Simulation summary

[PBEsol] Fe4N3 [I4/mmm] (remark: doubtful): E_f = -0.04 eV atom⁻¹
[r2SCAN] V3TiC3 [R3m, #160]: E_f = -0.62 eV atom⁻¹
[AM05] SiPb [I-4m2, #119]: E_f = 0.53 eV atom⁻¹
[r2SCAN] Zr2Te [Cmcm, #63] (remark: doubtful: it includes the strain energy of another functional's geometry): E_f = -0.57 eV atom⁻¹
[PBEsol] Al3Fe2Ru [P4/mmm, #123]: E_f = -0.45 eV atom⁻¹
[r2SCAN] Cu5Co2Al [C2/m, #12] (remark: doubtful: it includes the strain energy of another functional's geometry): E_f = 0.01 eV atom⁻¹
[PBEsol] PdMnS2 [R-3m, #166]: E_f = -0.49 eV atom⁻¹
[BEEF-vdW] Au4B4TeSSe6 [P1, #1]: E_f = 0.05 eV atom⁻¹
[PBEsol] RuCu2Al3 [P-3m1]: E_f = -0.40 eV atom⁻¹
[PBEsol] SnGe3SSe3 [I4mm, #107]: E_f = -0.28 eV atom⁻¹
[AM05] Hf3Si3N8 [C2] (remark: doubtful: it includes the strain energy of another functional's geometry): E_f = -1.42 eV atom⁻¹
[SevenNet-0 (machine-learned potential)] Sr2Pd4ZnGe3 [P-4m2]: E_f = -0.72 eV atom⁻¹
[r2SCAN+D3(BJ)] La2Y2O4I3Br [I4mm]: E_f = -3.25 eV atom⁻¹
[r2SCAN] RuTi7 [I4/mmm, #139]: E_f = -0.13 eV atom⁻¹
[PBEsol] Sn2Ge3Se2Te3 [Imm2, #44]: E_f = -0.20 eV atom⁻¹
[PBEsol+D3(BJ)] Cu2BaSi [R3m, #160] (remark: doubtful: it includes the strain energy of another functional's geometry): E_f = -0.20 eV atom⁻¹
[WC] sodium metatantalate [Cmcm, #63] (remark: doubtful: it includes the strain energy of another functional's geometry): E_f = -2.69 eV atom⁻¹ [experiment: NaTaO3 (orthorhombic perovskite, Pnma): formation enthalpy = -1378 kJ/mol (powder, 298 K, oxide melt solution calorimetry with thermochemical cycle)]
[SevenNet-l3i5 (machine-learned potential)] Y5N3O3 [Pmm2, #25]: E_f = -2.21 eV atom⁻¹
[optB88-vdW] CuPdPtSc [Pmmm, #47] (remark: doubtful: it includes the strain energy of another functional's geometry): E_f = -0.85 eV atom⁻¹
[r2SCAN] GaIn4As5 [I-4, #82]: E_f = -0.40 eV atom⁻¹
[HSE06] Cu2Y2Mg [P4/mbm, #127] (remark: doubtful: it includes the strain energy of another functional's geometry): E_f = -0.24 eV atom⁻¹
[vdW-DF] CoCu6 [C2/m] (remark: doubtful: it includes the strain energy of another functional's geometry): E_f = 0.13 eV atom⁻¹
[r2SCAN] NiRhTe [F-43m]: E_f = -0.02 eV atom⁻¹
[HSE06] RhIrMnTa [I-4m2, #119] (remark: doubtful: it relaxed to a cell whose proportions differ from the given one's by over 8%): E_f = -0.71 eV atom⁻¹
[LDA] NiLuLiSi [F-43m, #216]: E_f = -0.63 eV atom⁻¹
[PBEsol] TiTa2CrN4 [R3m]: E_f = -1.14 eV atom⁻¹
[PET-OMAD-S (machine-learned potential)] Ga4Al3N7 [R3m]: E_f = -0.68 eV atom⁻¹
[PBEsol] VInMg2O6 [R3, #146]: E_f = -2.36 eV atom⁻¹
[LDA] VW2Se4Te2 [P3m1, #156] (remark: doubtful: it includes the strain energy of another functional's geometry): E_f = -0.46 eV atom⁻¹
[SCAN+rVV10] AgCaAs [P-6m2, #187]: E_f = -0.78 eV atom⁻¹
[PBEsol] AgNa4I5 [R-3m, #166]: E_f = -1.18 eV atom⁻¹
[LDA] Bi4RuBr2 [I4/m, #87] (remark: doubtful: it includes the strain energy of another functional's geometry): E_f = -0.40 eV atom⁻¹